Within HSE06 hybrid DFT, monoclinic BaP3 (C2/m, no. 12) is found to have a calculated min. direct gap of 1.33 eV.
Ba4BiAsO (I4mm) was studied in r2SCAN+rVV10, where its G equals 20 GPa and its elastic modulus equals 51 GPa.
rhombohedral Mg3Al2Se6 (R3, no. 146) was studied in r2SCAN+rVV10, where its bulk modulus equals 37 GPa.
Within r2SCAN meta-GGA, Ti3MoRh (Cmcm) is found to have a G of 75 GPa and an elastic modulus of 190 GPa.
Rh3Ga (I4/mmm) was studied in r2SCAN meta-GGA, where its calculated energy band gap equals 0.00 eV.
Within r2SCAN+rVV10, orthorhombic Ba2ZnSe3 (Pnma, no. 62) is found to have a bulk modulus of 42 GPa.
Within r2SCAN meta-GGA, a monoclinic silica(110) slab (C2/m, no. 12) is found to have a surface energy per unit area of 1.13 J/m^2. Measurements on SiO2 (phase not stated) find a mean surface energy of 0.287 J/m² (surface free energy in vacuo).
LSO (LSO) was studied in G₀W₀@r2SCAN, where its r2SCAN-based G0W0 direct–fundamental gap difference equals 0.00 eV.
orthorhombic samarium nickelate was studied in r2SCAN+DMFT at 600 K, paramagnetic (remark: 4f moments left out; 4f levels left out), where its largest equal-time local moment ⟨m_z²⟩^(1/2) from dynamical mean-field theory (DMFT) equals 1.35 μB, its largest long-time local moment (z component, paramagnetic DMFT) equals 0.60 μB and its DMFT band gap in the paramagnetic phase equals 0.0 eV.
Within PBEsol+DMFT at 600 K with a fixed double counting, paramagnetic, orthorhombic Ti5Ge4 (Pnma, no. 62) is found to have a paramagnetic DMFT band gap of 0.0 eV, a correlation-induced mass enhancement calculated with DMFT of 1.21, an electronic specific heat coefficient γ per formula unit from dynamical mean-field theory of 14.3 mJ/(mol K²), an instantaneous local moment (DFT+DMFT) of 1.65 μB and a DMFT persistent local moment of 0.15 μB.
Within r2SCAN+rVV10, a rhombohedral ordered Hg0.5Cd0.5Se0.5S0.5(11-20) slab (R3m, no. 160) is found to have a surface energy per unit area of 0.41 J/m^2.
Within HSE06 hybrid DFT, tetragonal Sr3Ta2O7 (I4/mmm, no. 139) is found to have a calculated energy band gap of 0.00 eV.
orthorhombic HfCoAs (Pnma, no. 62) was studied in r2SCAN+rVV10, where its formation energy per atom equals -0.82 eV per atom.
Within r2SCAN+rVV10, the (110) face of uzonite (tetraarsenic pentasulfide) is found to have a surface energy per unit area of 0.17 J/m^2.
Within evGW0, orthorhombic SiS2 (Ibam) is found to have a calculated energy band gap of 5.00 eV.
Within r2SCAN meta-GGA, Pt2Bi3 (P63/mmc) is found to have a net spin moment of 0.00 μ_B/atom.
Within r2SCAN meta-GGA, the (012) surface of BeSiAsP (I212121) is found to have a surface energy per unit area of 1.13 J/m^2.
Within r2SCAN+U, monoclinic SrAg2MnV2O8 (C2/c, no. 15) is found to have a formation energy per atom of -2.12 eV per atom.
tetragonal LaRuSi3 (I4mm, no. 107) was studied in r2SCAN meta-GGA, where its bulk modulus equals 120 GPa.
Within r2SCAN meta-GGA, a rhombohedral ordered Hg0.2Cd0.8S(11-20) slab (R3m, no. 160) is found to have an E_vac − E_VBM of 6.08 eV.
Within r2SCAN+rVV10, P2TeS2 (C2/m) is found to have a formation energy per atom of 0.02 eV per atom.
a monoclinic cyanuric chloride(010) slab (C2/c, no. 15) was studied in r2SCAN+D4, where its surface energy per unit area equals 0.15 J/m^2.
Within DD-RSH-CAM, P (C2/m) is found to have a calculated minimum direct energy gap less the fundamental gap with the dielectric-dependent range-separated hybrid DD-RSH-CAM of 0.38 eV.
VO (Pmmn) was studied in HSE06 hybrid DFT, where its volume equals 9.8 Å³/atom. Experiment gives VO (Fm-3m) a volume of 8.74 Å³/atom (diffraction).
cubic Ca6NbO8 (Fm-3m, no. 225) was studied in r2SCAN meta-GGA, where its largest atom-resolved magnetic moment equals 0.43 μB, its magnetisation μ0M equals 0.00 T and its E(lowest non-FM order) − E(FM) equals -1 meV per magnetic atom.
Within r2SCAN meta-GGA, an orthorhombic ZrNiSi2(131) slab (Cmcm, no. 63) (NSP calculation) is found to have a surface energy per unit area of 1.47 J/m^2.
Within HSE06 hybrid DFT, Ge2As2Te5 (P-3m1) is found to have a calculated energy band gap of 0.44 eV.
Within r2SCAN meta-GGA, an orthorhombic Sr3As4(111) slab (Fdd2, no. 43) is found to have a surface energy per unit area of 0.55 J/m^2.
Within r2SCAN+U, a rhombohedral Mn2FeTaO6(10-17) slab (R3, no. 146) is found to have a surface energy per unit area of 1.00 J/m^2.
α-thorium dicarbide (C2/c, no. 15) was studied in r2SCAN meta-GGA, where its density equals 9.05 g cm⁻³, its energy above the lowest-energy combination of other phases equals -77 meV/atom, its energy of cohesion equals 7.45 eV per atom and its density of states at the Fermi level equals 0.34 per eV per atom. When it is measured, the density is 9 g/cm³ (monoclinic, 298 K) and the cohesive energy is 7.35 eV per atom (monoclinic, atomization energy from thermochemical data at 298 K).
Within r2SCAN meta-GGA, cubic Ba6ZrS8 (Fm-3m, no. 225) is found to have a bulk modulus of 43 GPa.
Mn6ZnGaN2 (Fm-3m) was studied in r2SCAN meta-GGA (remark: the magnetic order is undecided), where its net spin moment equals 0.00 μ_B/atom.